## PbAl2ZrO6 in I-42m
r2SCAN meta-GGA results
lattice constant a: 5.229 Å
unit-cell parameter c: 7.568 Å
mass density: 7.196 g/cc
mean nearest-neighbor separation: 1.995 Å
minimum first-shell distance around Zr: 2.131 Å
maximum first-shell Zr–neighbour separation r_max: 2.131 Å

## KScZr2O6 in Amm2
DFT (PBEsol) results
lattice constant a: 8.196 Å
b lattice parameter: 5.684 Å
unit-cell parameter c: 5.979 Å
mass density: 4.322 g/cc
mean nearest-neighbor separation: 2.085 Å
minimum first-shell distance around K: 2.846 Å

## YNbO4 in I-4m2, +1% uniaxial strain along [110]
DFT (PBEsol) results
lattice constant a: 4.000 Å
unit-cell parameter c: 10.91 Å
mass density: 4.675 g/cc
mean nearest-neighbor separation: 2.008 Å
minimum first-shell distance around Y: 2.144 Å
maximum first-shell Y–neighbour separation r_max: 2.144 Å
experiment: unstrained YNbO4 (C2/c): density 5.52 g/cm³

## GdScS3 in Pnma
PBE+U results
lattice constant a: 7.079 Å
b lattice parameter: 9.558 Å
unit-cell parameter c: 6.437 Å
experiment: a = 7.036, b = 9.457, c = 6.383 Å (diffraction, on the paper's own axes)

## FePtNi4 in P3m1, -0.5% (0001) biaxial strain
DFT (PBEsol) results
lattice constant a: 2.548 Å
unit-cell parameter c: 12.28 Å
mass density: 11.68 g/cc
mean nearest-neighbor separation: 2.461 Å
minimum first-shell distance around Ni: 2.434 Å
maximum first-shell Ni–neighbour separation r_max: 2.672 Å

## β-Sn in I41/amd, +0.5% biaxial strain in the (110) plane
DFT (PBEsol) results
lattice constant a: 5.829 Å
unit-cell parameter c: 3.183 Å
mass density: 7.292 g/cc
mean nearest-neighbor separation: 3.021 Å
minimum first-shell distance around Sn: 3.021 Å
maximum first-shell Sn–neighbour separation r_max: 3.183 Å
experiment: unstrained Sn (A5, I41/amd): density 7.3 g/cm³ (298 K); unstrained Sn (β, I41/amd): a = 5.83 Å

## Mg2PdAg in P4/mmm
DFT (PBE) results
lattice constant a: 3.233 Å
unit-cell parameter c: 6.643 Å
mass density: 6.286 g/cc
mean nearest-neighbor separation: 2.796 Å
minimum first-shell distance around Mg: 2.764 Å
maximum first-shell Mg–neighbour separation r_max: 3.537 Å

## FePd in R-3m, -3% (10-10) biaxial strain
DFT (PBE) results
lattice constant a: 2.775 Å
unit-cell parameter c: 12.66 Å
mass density: 9.890 g/cc
mean nearest-neighbor separation: 2.631 Å
minimum first-shell distance around Fe: 2.631 Å
maximum first-shell Fe–neighbour separation r_max: 2.775 Å

## Pb4SSe3 in P4/mmm
DFT (PBEsol) results
lattice constant a: 4.278 Å
unit-cell parameter c: 12.14 Å
mass density: 8.207 g/cc
mean nearest-neighbor separation: 3.004 Å

## B5P3As2 in R3m, +1% (0001) biaxial strain
r2SCAN meta-GGA results
lattice constant a: 3.310 Å
unit-cell parameter c: 40.08 Å
mass density: 3.888 g/cc
mean nearest-neighbor separation: 1.989 Å
minimum first-shell distance around P: 1.949 Å
maximum first-shell P–neighbour separation r_max: 2.015 Å

## Mg3Zn2O5 in R-3m
DFT (PBE) results
lattice constant a: 3.030 Å
unit-cell parameter c: 37.10 Å
mass density: 4.791 g/cc
mean nearest-neighbor separation: 2.134 Å
minimum first-shell distance around Mg: 2.116 Å
maximum first-shell Mg–neighbour separation r_max: 2.135 Å

## Sc2InGaO6 in R3, -1.5% [11-20] uniaxial strain
DFT (PBE) results
lattice constant a: 5.335 Å
unit-cell parameter c: 14.44 Å
mass density: 5.240 g/cc
mean nearest-neighbor separation: 2.030 Å
minimum first-shell distance around In: 2.138 Å
maximum first-shell In–neighbour separation r_max: 2.310 Å

## La4Y2O9 in R3, +1% (0001) biaxial strain
DFT (PBEsol) results
lattice constant a: 6.686 Å
unit-cell parameter c: 17.66 Å
mass density: 6.394 g/cc
mean nearest-neighbor separation: 2.328 Å
minimum first-shell distance around Y: 2.208 Å
maximum first-shell Y–neighbour separation r_max: 2.242 Å

## NbWCr2N2 in P4/nmm
DFT (PBE) results
lattice constant a: 2.998 Å
unit-cell parameter c: 14.67 Å
mass density: 10.29 g/cc
mean nearest-neighbor separation: 2.065 Å
minimum first-shell distance around N: 1.979 Å
maximum first-shell N–neighbour separation r_max: 2.305 Å

## Mo2Rh3 in P-3m1
DFT (PBEsol) results
lattice constant a: 2.714 Å
unit-cell parameter c: 22.49 Å
mass density: 11.59 g/cc
mean nearest-neighbor separation: 2.666 Å
minimum first-shell distance around Mo: 2.644 Å
maximum first-shell Mo–neighbour separation r_max: 2.909 Å

## Cd2SeTe in Cm, -2% (001) biaxial strain
DFT (PBEsol) results
lattice constant a: 22.62 Å
b lattice parameter: 4.363 Å
unit-cell parameter c: 7.393 Å
mass density: 5.891 g/cc
mean nearest-neighbor separation: 2.675 Å
minimum first-shell distance around Te: 2.755 Å

## IrHf2NbO8 in Cmm2
DFT-LDA results
lattice constant a: 6.680 Å
b lattice parameter: 6.719 Å
unit-cell parameter c: 6.194 Å
mass density: 9.199 g/cc
mean nearest-neighbor separation: 1.995 Å
minimum first-shell distance around Hf: 2.025 Å

## Cu2FeSnS4 in I-42m
DFT (PBE) results
lattice constant a: 5.484 Å
unit-cell parameter c: 10.75 Å
mass density: 4.417 g/cc
mean nearest-neighbor separation: 2.331 Å
minimum first-shell distance around S: 2.301 Å
maximum first-shell S–neighbour separation r_max: 2.502 Å
experiment: a = 5.443, c = 10.73 Å (stannite), density 4.4 g/cm³ (stannite)

## Mg3Ti2O7 in Cmc2_1
DFT (PBEsol) results
lattice constant a: 17.72 Å
b lattice parameter: 5.124 Å
unit-cell parameter c: 5.310 Å
mass density: 3.866 g/cc
mean nearest-neighbor separation: 1.934 Å

## Ta2WMo3C6 in Cm, +3% uniaxial strain along [001]
DFT (PBE) results
lattice constant a: 9.862 Å
b lattice parameter: 4.371 Å
unit-cell parameter c: 6.406 Å
mass density: 11.51 g/cc
mean nearest-neighbor separation: 2.143 Å
minimum first-shell distance around Mo: 2.055 Å

## TaNbS2Se2, sheet, -1% uniaxial strain along a shortest lattice vector
DFT (PBEsol) results
lattice constant a: 3.345 Å
b lattice parameter: 5.854 Å
mean nearest-neighbor separation: 2.495 Å
thickness between the outermost atoms: 3.412 Å
minimum first-shell distance around Ta: 2.451 Å
maximum first-shell Ta–neighbour separation r_max: 2.581 Å

## CsRbPtCl3Br3 in R3m
DFT (PBE) results
lattice constant a: 7.541 Å
unit-cell parameter c: 18.61 Å
mass density: 4.128 g/cc
mean nearest-neighbor separation: 2.722 Å

## half-Heusler TiCoAs, pressure: 5 GPa
DFT (PBEsol) results
lattice constant a: 5.490 Å
mass density: 7.294 g/cc
mean nearest-neighbor separation: 2.377 Å
minimum first-shell distance around Co: 2.377 Å
maximum first-shell Co–neighbour separation r_max: 2.377 Å
volume change: -2.561 %

## NiAs-type CrTe
DFT (PBE) results
lattice constant a: 4.128 Å
unit-cell parameter c: 6.280 Å
mass density: 6.437 g/cc
mean nearest-neighbor separation: 2.854 Å
experiment: a = 3.99, c = 6.22 Å (NiAs type)

## TiPdSi2 in Pmc2_1, -3.6% [001] uniaxial strain
DFT (PBEsol) results
lattice constant a: 3.790 Å
b lattice parameter: 4.796 Å
unit-cell parameter c: 6.289 Å
mass density: 6.115 g/cc
mean nearest-neighbor separation: 2.446 Å
minimum first-shell distance around Ti: 2.453 Å

## H4NF in P63mc
DFT (PBE) results
lattice constant a: 4.454 Å
unit-cell parameter c: 7.233 Å
mass density: 0.990 g/cc
mean nearest-neighbor separation: 1.159 Å
experiment: a = 4.436, c = 7.158 Å (diffraction), density 1.009 g/cm³ (solid, 298 K)

## Si5C4Ge in R3m
rev-vdW-DF2 results
lattice constant a: 3.059 Å
unit-cell parameter c: 46.96 Å
mass density: 3.418 g/cc
mean nearest-neighbor separation: 1.944 Å

## Ti3VO8 in P-4m2
DFT (PBE) results
lattice constant a: 3.787 Å
unit-cell parameter c: 9.631 Å
mass density: 3.877 g/cc
mean nearest-neighbor separation: 1.938 Å
minimum first-shell distance around Ti: 1.940 Å
maximum first-shell Ti–neighbour separation r_max: 2.026 Å

## AgCuAl3 in Cm, +1.6% [100] uniaxial strain
r2SCAN meta-GGA results
lattice constant a: 8.946 Å
b lattice parameter: 2.868 Å
unit-cell parameter c: 6.888 Å
mass density: 5.505 g/cc
mean nearest-neighbor separation: 2.645 Å
minimum first-shell distance around Cu: 2.610 Å

## Ge2Y2Te5 in P-3m1
rev-vdW-DF2 results
lattice constant a: 4.296 Å
unit-cell parameter c: 17.40 Å
mass density: 5.737 g/cc
mean nearest-neighbor separation: 2.989 Å
minimum first-shell distance around Ge: 2.996 Å
maximum first-shell Ge–neighbour separation r_max: 3.025 Å

## MnFe2 in Fmmm
DFT (PBEsol) results
lattice constant a: 2.760 Å
b lattice parameter: 3.911 Å
unit-cell parameter c: 11.89 Å
mass density: 8.619 g/cc
mean nearest-neighbor separation: 2.394 Å
minimum first-shell distance around Mn: 2.394 Å

## Li2AgGe in R-3m, pressure: 1.5 GPa
DFT (PBE) results
lattice constant a: 4.440 Å
unit-cell parameter c: 42.68 Å
mass density: 5.315 g/cc
mean nearest-neighbor separation: 2.622 Å
minimum first-shell distance around Li: 2.619 Å
maximum first-shell Li–neighbour separation r_max: 3.249 Å
experiment: Li2AgGe (R-3m) at ambient pressure: a = 4.442, c = 42.71 Å (150 K, diffraction)